compound, symmetry, system, measured, method, remark, result
tetragonal Al2IrPt, P4/mmm, -, -, HSE06 hybrid DFT, -, calculated band gap 0.00 eV
orthorhombic AgAuIn, Ima2, -, -, GGA-PBEsol, -, V/N 19.0 Å³ per atom
triclinic BiInO8Ta2, P-1, (001)-plane biaxial strain: +0.8%, -, GGA-PBEsol, -, softest optical mode frequency at q = 0 (negative if unstable) 51.53 cm^-1
tetragonal AgNiTi4, P4/mmm, keeping the Ti4NiCu lattice, -, PET-OMat-S (machine-learned potential), -, softest optical mode frequency at q = 0 (negative if unstable) 105.6 cm^-1
hexagonal Cu3Zr, P6_3/mmc, -, -, GGA-PBEsol, -, formation energy from the elements -0.09 eV per atom
tetragonal AuPd5, P4/mmm, -, -, optB88-vdW, -, calculated band gap 0.00 eV
BaSrCu3O5, Amm2, "-3% biaxial strain in the (001) plane, other dimensions held", -, GGA-PBEsol, -, softest optical mode frequency at q = 0 (negative if unstable) 55.37 cm^-1
cubic Laves phase Cr2Ta, -, (111)-plane biaxial strain: +2.25%, -, PET-OMat-S (machine-learned potential), -, energy relative to the unstrained structure 14.13 meV/atom; avg. in-plane stress (+ = tension) 7.141 GPa
tetragonal SSe2TeZn4, I-42m, -, -, GGA-PBEsol, without LO-TO splitting, highest-frequency Γ mode without LO–TO splitting 296 cm^-1
tetragonal As4BeCdGe2, I-4, -, -, r2SCAN meta-GGA, -, electron effective mass 0.21 m0
CsKRb2Mg4P4, I4mm, +2% biaxial strain in the (100) plane, -, PBE0, -, calculated min. direct gap 2.749 eV
orthorhombic NbPd3, Fmmm, -, NbPd3 (I4/mmm): volume 14.90 Å³/atom (diffraction), r2SCAN+SOC, -, V/N 15.3 Å³ per atom